Calculated properties

GaAl2Sb3 [Imm2] / HSE06@PBE / theoretical minimum direct band gap: 1.335 eV
lead aluminum niobium oxide (Pb2AlNbO6) [Pmm2], biaxially strained by -0.75% in the (001) plane / PET-MAD-S 1.6 (machine-learned potential) / elastic strain energy: 1.154 meV/atom / mean in-plane stress σ∥ (positive = tensile): -1.974 GPa
strontium hafnium oxide (SrHfO3) [P4/mbm] / WC / theoretical minimum direct band gap: 3.767 eV; vs lab value: SrHfO3 (Pnma): band gap = 6.1 eV (film, spectroscopic ellipsometry)
Hg4S3Se [P3m1], on the lattice of Cd4S3Se / Stillinger-Weber (force field) / modulus of rigidity (Hill average): 22.74 GPa / modulus of elasticity (Hill average): 61.22 GPa / second-order elastic constant C11: 98.54 GPa / second-order elastic constant C12: 52.73 GPa / second-order elastic constant C13: 47.81 GPa / second-order elastic constant C33: 102.7 GPa
L1₁-ordered PtCu, biaxially strained by +2% in the (0001) plane / BLYP (remark: doubtful) / elastic strain energy: 8.459 meV/atom
TaNi3GeSi3 [Pm] / GGA-PBEsol / theoretical bandgap: 0.00 eV
2H-SiC [P63mc] / LDA / theoretical minimum direct band gap: 3.949 eV; vs lab value: SiC (cubic, F-43m): smallest direct gap = 6.0 eV (300 K)
Nb4CN3 [P3m1], biaxially strained by -1.5% in the (0001) plane / GGA-PBE / length of lattice vector a: 3.170 Å / cell length c: 12.10 Å / D_calc: 6.711 g/cm3 / nearest-neighbor distance averaged over all atoms: 2.004 Å / shortest Nb–neighbor distance in the first coordination shell: 1.975 Å / longest Nb bond length in the first coordination shell: 2.116 Å
hafnium zirconium chloride (HfZrCl8) [P2], biaxially strained by -0.75% in the (001) plane / r²SCAN+D3(BJ) (remark: doubtful) / harmonic average of the effective mass of holes over crystal directions: 1.894 m₀
SnSi5C6 [P3m1] / GGA-PBE / polycrystalline transverse sound velocity: 6.218 km/s / Debye temperature from elastic constants: 905.9 K
AlSb [Pm-3m] / r²SCAN / density of states N(E) averaged over approximately EF ± 0.2 eV: 0.493 states/eV per atom
Au-Cu-In-Sn compound Au2CuInSn4 [P2/m] / GGA-PBEsol / theoretical bandgap: 0.00 eV
tungsten sulfide (WS2), 2D sheet, biaxially strained in plane by +2% / Stillinger-Weber (force field) / elastic strain energy: 10.54 meV/atom / avg. in-plane σ2D (tension > 0): 2.852 N/m
Ag2GeS3 [Cmc21] / LDA / electron effective mass: 0.10 m₀
Ti-Nb-Cu-Al compound TiNbCuAl5 [P4/mmm], biaxially strained by +1% in the (001) plane / GGA-PBEsol / volume: 15.5 Å^3/atom
TiPtSe2Te2 [P3m1], +1.5% biaxial strain in the (0001) plane / PBE+D3(BJ) (remark: doubtful: the average over energy may be far from the value at the Fermi level itself, and can even change the other way) / density of states N(E) averaged over approximately EF ± 0.4 eV: 0.418 states/eV per atom
W4Se5Te3 [P3m1] / r²SCAN / theoretical bandgap: 0.73 eV
Cd2AsI [R-3m] / GGA-PBEsol / density of states N(E) averaged over approximately EF ± 0.2 eV: 0.236 states/eV per atom / mean carrier speed at the Fermi energy: 6.330 10⁵ m/s
AsSbS3, 2D sheet / HSE03 / theoretical bandgap: 1.18 eV
barium mercury iron sulfide (Ba2HgFeS4) [P4/mmm], biaxially strained by +0.5% in the (110) plane / GGA-PBEsol / (110) out-of-plane strain: -0.255 %
spinel CdGa2O4 / MACE-MPA-0 (machine-learned potential) / minimum optical phonon frequency ω_min at the Γ point (imaginary modes negative): 122.0 1/cm
W2Te3S, 2D sheet / HSE / theoretical minimum direct band gap: 1.776 eV
Ti-Nb-Ru compound TiNbRu2 [Fm-3m] / r²SCAN (remark: doubtful) / density of states N(E) averaged over approximately EF ± 0.2 eV: 0.792 states/eV per atom
rhodium germanide (RhGe) [Pnma], +2.4% strain along [100], no Poisson relaxation / r²SCAN / density of states N(E) averaged over approximately EF ± 0.2 eV: 0.459 states/eV per atom / elastic strain energy: 8.374 meV/atom / σ (uniaxial, tension positive): 7.328 GPa